Task: estimate the optB88-vdW result for tin monocarbide [P6$_{3}$mc] (under uniaxial strain of -0.8% in the [11-20] direction).
Answer: mean atomic volume 16.7 Å3/atom

Q: What does DFT-PBEsol give for Mn$_{2}$Lu$_{2}$O$_{3}$Se$_{2}$ [I4/mmm] (remark: not the ground state)?
A: The mean atomic volume is 14.9 Å3/atom.

Task: estimate the DFT-PBEsol result for Cr$_{3}$BaO$_{4}$ [Cmmm] (remark: not the ground state).
Answer: mean atomic volume 15.3 Å3/atom

Q: What does WC give for CoVGe [P4/nmm]?
A: The mean atomic volume is 14.3 Å3/atom.

Q: What does DFT (r2SCAN) give for RuTiBa$_{2}$O$_{6}$ [I4/mmm]?
A: The mean atomic volume is 12.8 Å3/atom.

Q: What does DFT (r2SCAN) give for MoNb$_{2}$ZrSi$_{4}$ [R-3m]?
A: The mean atomic volume is 17.2 Å3/atom.

Task: estimate the vdW-DF-cx result for ZnCd$_{2}$Mg$_{2}$S$_{5}$ [Imm2].
Answer: mean atomic volume 22.9 Å3/atom

Task: estimate the MACE-MPA-0 (machine-learned potential) result for Ta$_{2}$PbBaO$_{6}$ [P4/mmm].
Answer: mean atomic volume 14.0 Å3/atom

Q: What does PET-MAD-S 1.6 (machine-learned potential) give for CuAgCdGeSe2Te2 [P1] (+2% uniaxial strain along [010])?
A: The mean atomic volume is 27.5 Å3/atom.

Task: estimate the hybrid DFT (HSE06) result for pyrite-type platinum dinitride (under uniaxial strain of +1.5% in the [001] direction).
Answer: mean atomic volume 9.2 Å3/atom

Task: estimate the SevenNet-0 (machine-learned potential) result for trimagnesium diphosphide [C2/m].
Answer: mean atomic volume 20.2 Å3/atom
Experiment gives Mg3P2 (Pn-3m) a volume of 20.75 Å³/atom (diffraction).

Q: What does DFT-PBEsol give for Zn$_{4}$IrMn [Immm] (remark: not the ground state)?
A: The mean atomic volume is 13.4 Å3/atom.

Q: What does SevenNet-l3i5 (machine-learned potential) give for Cs2VBr4I2 [I4/mmm]?
A: The mean atomic volume is 39.6 Å3/atom.

Q: What does MS-B86bl give for L21 Fe$_{2}$MnSi (under biaxial strain of +1.5% in the (001) plane)?
A: The mean atomic volume is 10.7 Å3/atom.
Experiment gives unstrained Fe2MnSi (Fm-3m) a volume of 10.92 Å³/atom (diffraction).

Task: estimate the DFT-PBEsol result for In$_{8}$AuAg$_{3}$ [I4/m].
Answer: mean atomic volume 21.8 Å3/atom

Task: estimate the DFT (r2SCAN) result for Ge4Si7C [P3m1].
Answer: mean atomic volume 19.3 Å3/atom